Computed values

HISS predicts that Cs1 H3 O6 P2 (P-1) has a calculated largest spacing between adjacent energy levels near the Fermi level of 7.859 eV and a calculated energy gap between occupied and unoccupied states of 7.859 eV. HSE predicts that Ag1 Br4 Cl2 Cu1 Rb2 (I4/mmm) has a calculated largest spacing between adjacent energy levels near the Fermi level of 2.543 eV. RS-DDH predicts that a neutral Se-site vacancy (next to 1 Mg, 3 Na and 2 Zr) in Mg1 Na2 Se4 Zr1 (P2/m) (calculated in a cell of 32 atoms) has a calculated largest spacing between adjacent energy levels near the Fermi level of 1.364 eV and a calculated energy gap between occupied and unoccupied states of 0.852 eV. HSE predicts that Ca1 Na1 O4 V1 (Cmcm) has a calculated largest spacing between adjacent energy levels near the Fermi level of 5.451 eV and a calculated energy gap between occupied and unoccupied states of 5.451 eV. AM05 predicts that a neutral O interstitial in MgCd3Te4 (I-42m) (40-atom cell) has a calculated largest spacing between adjacent energy levels near the Fermi level of 1.044 eV and a calculated energy gap between occupied and unoccupied states of 1.044 eV. When CdGeP2 (I-42d) is measured, the band gap is 1.8 eV. HSE predicts that chalcopyrite CdGeP<sub>2</sub> has a calculated largest spacing between adjacent energy levels near the Fermi level of 1.673 eV and a calculated energy gap between occupied and unoccupied states of 1.673 eV. evGW0@r2SCAN predicts that Pd substituting for Al in rhombohedral perovskite BiAlO<sub>3</sub> (substitution level 1/8) has a calculated largest spacing between adjacent energy levels near the Fermi level of 2.709 eV and a calculated energy gap between occupied and unoccupied states of 2.709 eV. HSE predicts that neutral Te on the S site in Ca1 Cu1 S2 Sc1 Te1 (Cmcm) (calculated in a cell of 36 atoms) has a calculated largest spacing between adjacent energy levels near the Fermi level of 0.852 eV and a calculated energy gap between occupied and unoccupied states of 0.852 eV.